Simulation summary

| Crystal | Symmetry | Case | Method | Result | measured |
|---|---|---|---|---|---|
| Au2Nb | P6/mmm, No. 191 | - | DFT-r2SCAN | volume 17 Å³/atom | volume 16.69 Å³/atom (diffraction) |
| SnPb4S3Se2 | Imm2, No. 44 | (100) biaxial strain, ε = -3% | SCAN+rVV10 | energy relative to the unstrained cell 15.97 meV/atom; mean in-plane stress, positive in tension -3.301 GPa | - |